Calculations on Ag2F7FeNi (No. 74) with r2SCAN+U yield an E_f of -2.03 eV per atom.
With DFT-PBE, we obtain for B2H4Sc3 (No. 166) an E_f of -0.69 eV per atom.
Calculations on CrAsO4 (P-421m) with r2SCAN+U yield a density of 5.54 g/cm³ and an energy above the convex hull of competing phases of 18 meV per atom.
Calculations on O6Sr2TaV (No. 5) with r2SCAN+U yield an E_f of -3.23 eV per atom.
Calculations on ordered LiI0.25Cl0.75 (No. 121) with r2SCANh yield an E_f of -1.90 eV per atom.
Calculations on Ca2Pt3 (No. 64) with DFT-r2SCAN yield a volume of 21.1 A^3/atom.
With DFT-PBE, we obtain for ThPb (P213) a magnetic moment per atom of 0.00 μB/atom.
With DFT-r2SCAN, we obtain for Ir2FeAl (P4/mmm) an E_f of -0.60 eV per atom.
Calculations on LuHfN2Cl (P3m1) with r2SCAN+rVV10 yield a magnetic moment per atom of 0.00 μB/atom.
With DD-RSH-CAM with spin-orbit coupling, we obtain for B1 silver monobromide a calculated DD-RSH-CAM minimum direct gap minus fundamental gap of 1.40 eV.
Calculations on AgAuLa (No. 63) with DFT-r2SCAN yield a volume of 24.1 A^3/atom.
Calculations on Cu4Si4Zr3 (No. 71) with DFT-PBE yield an E_f of -0.59 eV per atom.
Calculations on CaGe2Ir4Zn2 (No. 139) (compare: mixture) with RPBE against the same mixture yield an E_RPBE(compound) − E_RPBE(competing-phase mixture) of 44 meV per atom.
Calculations on FLi7N2 (No. 166) with DFT-HSE06 yield a calculated band gap of 1.94 eV.
With DFT-r2SCAN, we obtain for Ni4Be4P (P63/mmc) an E_f of -0.33 eV per atom.
Calculations on Bi2Cs2SrTl4 (No. 139) with DFT-PBE yield a density of 6.77 g/cm³, an energy above the convex hull of competing phases of 45 meV per atom and a cohesive energy Ec of 2.09 eV per atom.
With r2SCAN+U, we obtain for F6Fe2Na (No. 1) (remark: the magnetic order is undecided) a magnetic moment per atom of 1.00 μB/atom.
With DFT-PBE, we obtain for LaN2 (No. 136) an E_f of -0.87 eV per atom.
Calculations on molybdic anhydride (MoO3) (No. 8) with r2SCAN+rVV10 yield an E_f of -2.03 eV per atom. In the lab, MoO3 (orthorhombic, Pnma) shows a formation enthalpy of -745.17 kJ/mol (298.15 K, combustion calorimetry).
Calculations on zirconium cobalt (ZrCo) (No. 63) with DFT-r2SCAN yield a modulus of elasticity in shear of 42 GPa and a modulus of elasticity of 114 GPa. As measured, ZrCo (Pm-3m) has a shear modulus of 49.2 GPa (polycrystal, 296 K, ultrasonic) and a Young's modulus of 132 GPa (polycrystal, 296 K, ultrasonic).
Calculations on CrF3Ir2MnO5 (No. 31) with DFT-r2SCAN yield a maximum local magnetic moment of 4.21 Bohr magnetons, a saturation magnetization of 0.00 T, a magnitude of the spin polarisation P at the Fermi energy of 0.0 % and an energy gain of the FM state over the most stable alternative spin configuration of -10 meV per magnetic atom.
Calculations on BLiNa2O3 (No. 2) with DFT-r2SCAN yield a volume of 10.5 A^3/atom.
With DFT-r2SCAN, we obtain for Au2EuF8 (No. 97) a density of 6.65 g/cm³, an energy above the convex hull of competing phases of 39 meV per atom, a cohesive energy Ec of 3.59 eV per atom and a N(EF) of 0.53 per eV per atom.
Calculations on BiK2Tl2 (No. 64) with DFT-PBE yield a density of 5.31 g/cm³, an energy above the convex hull of competing phases of -1 meV per atom and a cohesive energy Ec of 1.90 eV per atom.